First-principles data

1. AlGa₂NO₇ (space group Cm, no. 8): r2SCAN average distance from the N site to its 4 nearest neighbors 1.556 Å
2. RaNiBr6 (space group R-3m): MVS density of states N(E) averaged over approximately E_F ± 0.2 eV 0.449 states/eV per atom
3. ordered GaAs₀.₂Sb₀.₈ (space group I-4m2, no. 119), on the lattice of In5AsSb4: PBEsol density of states N(E) averaged over approximately E_F ± 0.2 eV 0.072 states/eV per atom
4. GeTe₂ (space group P2₁/c, no. 14), at 3 GPa: r2SCAN+D3(BJ) longest Ge bond length in the first coordination shell 2.616 Å, relative change in volume ΔV/V_0 -13.14 %
5. CaSb₂TiO₆ (space group R3, no. 146): HSEsol calculated minimum vertical band gap 4.009 eV
6. Nb₅CN₄ (space group P-6m2, no. 187): r2SCAN density of states N(E) averaged over approximately E_F ± 0.2 eV 0.289 states/eV per atom
7. La₂Cu₄ZnHg₃ (space group C222, no. 21): PBEsol formation energy per atom -0.22 eV per atom
8. ordered Mg₀.₇₅Zn₀.₂₅Cl₂ (space group C2, no. 5): r2SCAN (remark: doubtful: it relaxed to a cell whose proportions differ from the given one's by over 8%) m_e* 0.49 m_e
9. AgCu₂ (space group P6₃/mmc, no. 194): LDA calculated energy gap 0.00 eV
10. AgHgBiF₆ (space group P3, no. 143): SevenNet-l3i5 (machine-learned potential) arithmetic mean of the Voigt and Reuss shear moduli 14.73 GPa, Hill-averaged Young's modulus 41.56 GPa, C11 93.40 GPa, C12 64.28 GPa, C13 69.38 GPa, C33 106.8 GPa
11. La₂ZrTaGe₂ (space group Immm, no. 71), on the lattice of La2HfZrGe2: r2SCAN average nearest-neighbor distance ⟨d_NN⟩ 2.967 Å, average distance from the Ta site to its 8 nearest neighbors 2.942 Å
12. BaSrPd₂Ge₆ (space group Amm2, no. 38): PBEsol formation energy per atom -0.63 eV per atom
13. Pb₂Te₃ (space group R-3m, no. 166): rev-vdW-DF2 average volume per atom 33.8 Å3/atom
14. chalcopyrite CuBSe₂ (space group I-42d, no. 122): MACE-MPA-0 (machine-learned potential) average volume per atom 17.6 Å3/atom
15. Ca₆Se₅ (space group C2/m, no. 12): PBEsol elastic-constant Debye temperature T_D 317.2 K
16. CoAgInSe3 (space group Cm): r2SCAN (remark: not the ground state) magnetic moment 0.50 μ_B/atom
17. SrLaAu2P2 (space group P-3m1), -3.6% uniaxial strain along [11-20]: optB88-vdW density of states N(E) averaged over approximately E_F ± 0.2 eV 0.367 states/eV per atom
18. Ti2W2N3 (space group I4/mmm): OFR2 average volume per atom 10.6 Å3/atom
19. delafossite AgAlO₂ (space group R-3m, no. 166), -1% biaxial strain in the (0001) plane: HSE06 calculated minimum vertical band gap 4.176 eV
20. PdAuCoSn₂ (space group P3m1, no. 156): PET-OMat-S (machine-learned potential) (remark: without LO-TO splitting) highest phonon wavenumber at q = 0 (without LO–TO splitting) 203 cm^-1
21. C49 HfSi2 (space group Cmcm), at 16 GPa: vdW-DF3-opt1 average volume per atom 14.6 Å3/atom; vs experiment: HfSi2 (Cmcm) at ambient pressure: volume 16.23 Å³/atom (diffraction)
22. TaNi₂B₄ (space group Immm, no. 71): PET-OMat-S (machine-learned potential) average volume per atom 8.7 Å3/atom
23. MgRuTe (space group F-43m, no. 216): PBEsol average volume per atom 19.7 Å3/atom
24. TiCu₂Al (space group F-43m, no. 216): r2SCAN (remark: without LO-TO splitting) highest phonon wavenumber at q = 0 (without LO–TO splitting) 356 cm^-1